Calculated properties

Q: What does PBEsol give for cubic Laves phase SrPd2?
A: The average DOS within approximately ±0.4 eV of the Fermi level is 0.463 states/eV per atom.

Task: estimate the r2SCAN result for Ge3 Ni4 Si1 (No. 6).
Answer: average DOS within approximately ±0.4 eV of the Fermi level 0.297 states/eV per atom

Task: estimate the PBE result for diamond cubic silicon (No. 227).
Answer: isotropic shear modulus μ (Hill approximation) 62.12 GPa, isotropic Young's modulus in the Voigt–Reuss–Hill (VRH) scheme 151.1 GPa, single-crystal elastic constant C11 152.6 GPa, single-crystal elastic constant C12 56.70 GPa and single-crystal elastic constant C44 73.89 GPa
In the lab, Si (Fd-3m) shows a shear modulus of 65.97 GPa (298 K, quasi-isotropic), a Young's modulus of 162 GPa, a C11 of 165.64 GPa (single crystal, 298 K, pure, ultrasonic), a C12 of 63.94 GPa (cubic, single crystal, 298 K) and a C44 of 79.6 GPa (single crystal, 298 K, adiabatic).

Q: What does AM05 give for CdZnSSe (R3m)?
A: The E_form is -0.59 eV/atom.

Q: What does PBEsol give for Ag1 Au1 Cu1 In1 (No. 123) (1 + 1 superlattice)?
A: The average DOS within approximately ±0.4 eV of the Fermi level is 0.278 states/eV per atom.

Q: What does LDA give for B3 aluminium phosphide?
A: The compression modulus is 87 GPa.
In the lab, it shows a bulk modulus of 95 GPa.

Task: estimate the PBEsol result for 1T-NiTe2 (P-3m1).
Answer: unit-cell edge length a 3.828 Å, lattice constant c 5.143 Å, calculated density 7.988 g/cm³, avg. NN distance r_NN 2.563 Å and average distance between Ni and its 6 nearest neighbours 2.563 Å
When it is measured, a = 3.855, c = 5.267 Å (295 K, powder X-ray diffraction) and the density is 7.575 g/cm³ (hexagonal, 300 K).

Task: estimate the PBEsol result for Co4 Fe2 Mn1 Ni1 (No. 123) (1 + 1 superlattice) (remark: doubtful).
Answer: average DOS within approximately ±0.4 eV of the Fermi level 1.044 states/eV per atom, spin polarization around the Fermi energy -26.57 % and largest single-site spin moment (m_max) 2.527 μB